PBEsol predicts that lithium indium ditelluride in No. 164 (remark: doubtful: the gap is so narrow that the bands may be crossed or inverted) has a calculated band gap of 0.12 eV. When LiInTe2 (tetragonal, I-42d) is measured, the band gap is 1.5 eV (direct).

HSE06 gives Pb2SSe in No. 141 (pressure: 3 GPa) a lattice parameter a of 5.974 Å, a length of lattice vector c of 11.94 Å, a density ρ of 8.190 g/cm3, an average nearest-neighbor distance ⟨dNN⟩ of 2.933 Å, a minimum first-shell distance around S of 2.915 Å and a distance from sulfur to the furthest atom in its first coordination sphere of 2.988 Å.

LDA predicts that NiPdAu2Sb8 in No. 139 has a density of states within about 0.4 eV of the Fermi energy of 0.419 states/eV per atom.

r2SCAN+rVV10 predicts that Sc2YN3 in No. 11 (remark: doubtful) has an electron band mass of 0.23 m0.

SCAN+rVV10 gives SrCaTiPtO6 in I-4 (remark: doubtful) an electron band mass of 0.43 m0.

WC predicts that Zn2Cd2SeS3 in No. 1 has a volume per atom of 21.8 Å³/atom.

MS2 predicts that dipotassium peroxide in No. 136 has a volume per atom of 20.9 Å³/atom. Experiment gives KO (Cmce) a volume of 19.10 Å³/atom (diffraction).

r²SCAN gives Ba4SrO5 in No. 87 (shear strain of +3.38% between the [110] and [001] directions) a strain energy Es of 2.696 meV per atom and a σ_shear of 1.250 GPa.

r²SCAN gives TaPt5 in No. 65 a density of states within about 0.2 eV of the Fermi energy of 0.698 states/eV per atom.

AM05 predicts that HgBiSbF8 in No. 8 has a direction-averaged hole mass mh (harmonic mean) of 2.010 m0.

r2SCAN+D3(BJ) gives Fr2NaBiH2F4 in No. 139 a static k value of 10.1.

r2SCAN+rVV10 predicts that Sr3CoO6 in No. 12 has a density of states within about 0.2 eV of the Fermi energy of 0.510 states/eV per atom, a near-EF spin polarization of -99.99 % and a maximum site-projected spin moment of 1.763 μB.